crystal  space group  system  experimental value  method  remark  result
In4P3As  R3m  (11-20) surface plane, 8.4 Å film  -  HSE06  -  CBM depth below vacuum 3.73 eV
TaFeGe  P63mc  Nb replacing Ta (Nb_Ta), 1 in 12  -  SOGGA  doubtful: it includes the strain energy of another functional's geometry  substitution energy E_sub -0.12 eV
Zr5Ag  P4/mmm  -  -  r2SCAN  -  density of states within about 0.2 eV of the Fermi energy 1.045 states/eV per atom
Mg2Ir3Zn6  C2/m  (001) surface plane, 9.5 Å film  -  MS1  doubtful: it includes the strain energy of another functional's geometry  surface energy σ 1.56 J m⁻²
tetradymite-type Sb2SeTe2  -  -  band gap = 0.34 eV (296 K, optical transmission)  HSE06+D3(BJ)  -  computed widest gap in the density of states around EF 0.465 eV; computed E_gap (HOMO-LUMO) 0.465 eV
Ca3Cu2Zn2Sb4  P-3m1  Ga replacing Zn (Ga_Zn), 1 in 6  -  r2SCAN  -  unit-cell edge length a 4.458 Å; unit-cell parameter c 15.61 Å; doped-site bond distance d_avg, averaged over the 4 nearest neighbours 2.739 Å; lattice volume change on a per-atom basis 0.474 %
LaGa6Al  P4/mmm  Hg replacing Ga (Hg_Ga) (next to 2 Al and 3 Ga), 1 in 24  -  HSE06  -  density of states within about 0.4 eV of the Fermi energy 0.295 states/eV per atom
CuRhF6  R-3  -  -  PBEsol  -  computed widest gap in the density of states around EF 1.425 eV; computed E_gap (HOMO-LUMO) 0.000 eV
Sc2Co3Ga  P63/mmc  (10-10) surface plane, 12.9 Å film  -  HISS  -  density of states within about 0.2 eV of the Fermi energy 0.291 states/eV per atom; DOS spin polarization near EF -16.14 %; maximum site-projected spin moment 1.990 μB
nevskite (BiSe)  P-3m1  Ta replacing Bi (Ta_Bi) (site 1 of 3), 1 in 18  -  r2SCAN+D3(BJ)  doubtful: the moment doesn't fit the electron count, so bands are partly filled on this k-mesh  net spin magnetic moment per cell 1.799 μB; maximum site-projected spin moment 0.912 μB
Nb5Ru  P4/mmm  -  -  r2SCAN  -  density of states within about 0.2 eV of the Fermi energy 0.735 states/eV per atom
Mg3Y3Ir2Zn  P31m  La substituting for Y, 1 in 9  -  LDA  -  density of states within about 0.4 eV of the Fermi energy 0.646 states/eV per atom
FrK2NbO4  I-42m  -  -  LDA  -  orientationally averaged effective hole mass (harmonic average) 2.814 m₀
Hf2CuGe  -  (010) film, about 8 Å thick (on the ordered crystal's own axes), with Zn for the outermost Cu  -  HSE06  -  density of states within about 0.2 eV of the Fermi energy 0.620 states/eV per atom
PdAu2Sn4  C2/m  (110) surface plane, 7.8 Å film  -  r2SCAN  -  nearest-neighbor distance averaged over all atoms 2.687 Å; vertical distance between the film's topmost and bottommost nuclei 5.902 Å; shortest interatomic contact 2.658 Å
C54 TiGe2  Fddd  (001) surface, 6.5 Å film  -  PBEsol  -  density of states within about 0.2 eV of the Fermi energy 1.051 states/eV per atom